crystal & space group & case & method & remark & result & experimental value \\
\hline
cubic ZrO2 & Fm-3m & - & PBEsol & - & energy per atom referenced to the C2/m structure -48.28 meV atom⁻¹ & - \\
NiSi2 & Fm-3m & - & optB88-vdW & - & DOS within ~0.2 eV of E_F 0.288 states/eV per atom; avg. Fermi velocity v_F 6.976 10⁵ m/s & - \\
cubic rubidium hexaiodoplatinate & - & under biaxial strain of -3% in the (001) plane & PBEsol & doubtful: the smearing may have much effect on the result & lowest Γ-point phonon frequency excluding acoustic modes (imaginary reported as negative) -28.74 cm^-1 & - \\
monoclinic W₃MoGeSi₇ & Cm, No. 8 & under biaxial strain of +1.2% in the (001) plane & PBEsol & - & DOS within ~0.4 eV of E_F 0.156 states/eV per atom; energy difference ΔE with respect to the unstrained lattice 6.068 meV atom⁻¹; average in-plane stress (tensile positive) 5.980 GPa & - \\
monoclinic Hf₂ZrTiSi₄ & Pm, No. 6 & - & PET-OMAD-S (machine-learned potential) & - & arithmetic mean of the Voigt and Reuss shear moduli 89.78 GPa; Hill-averaged Young's modulus 222.9 GPa; Poisson's ratio (Voigt–Reuss–Hill average) 0.241; longitudinal acoustic velocity (polycrystalline average) 5.838 km/s; transverse sound velocity v_t of the polycrystalline aggregate 3.409 km/s; Debye temperature derived from elastic moduli 443.5 K & - \\
cubic BaSrHf₂O₆ & Fm3̄m, No. 225 & - & WC & - & ΔH_f -3.6 eV per atom & - \\
tetragonal LiCuIn₂Te₄ & I4̄, No. 82 & under biaxial strain of +3% in the (001) plane & HSE06 & - & calculated minimum direct energy gap 1.339 eV & - \\
trigonal ordered Mg₀.₂₅Zn₀.₇₅O & P3m1, No. 156 & under biaxial strain of +1% in the (0001) plane & PBEsol & - & atomic volume 12 Å³ per atom & - \\
orthorhombic PtIr₂Al₆ & Pmmm, No. 47 & under biaxial strain of -1% in the (001) plane & PBEsol & - & DOS within ~0.2 eV of E_F 0.382 states/eV per atom; energy difference ΔE with respect to the unstrained lattice 4.006 meV atom⁻¹; average in-plane stress (tensile positive) -3.931 GPa & - \\
trigonal ordered ZnS₀.₅Se₀.₅ & P3m1, No. 156 & under an applied pressure of 3 GPa & HSE06 & - & calculated minimum direct energy gap 2.637 eV & - \\
ice VIII (water) & - & - & LDA & - & atomic volume 5 Å³ per atom & volume 6.20 Å³/atom (diffraction) \\
rhombohedral ordered Rb₀.₅Na₀.₅F & R3̄m, No. 166 & - & PBE & without LO-TO splitting & highest phonon wavenumber at q = 0 (without LO–TO splitting) 267 cm^-1 & - \\